PBEsol run on NaPSeTe [P3m1] finished: volume = 30.9 Å³ per atom
r2SCAN run on Sn₅SiGe₆ [P31m], +2% equibiaxial strain in (0001) finished: volume = 28.2 Å³ per atom
MACE-MPA-0 (machine-learned potential) run on tetragonal strontium stannate [I4/mcm] finished: volume = 13.7 Å³ per atom; vs expt.: SrSnO3 (Pnma): volume 13.13 Å³/atom (diffraction)
SevenNet-0 (machine-learned potential) run on Pd₃Ni₃GeSi₂ [P-6], -1% equibiaxial strain in (0001) finished: volume = 13.0 Å³ per atom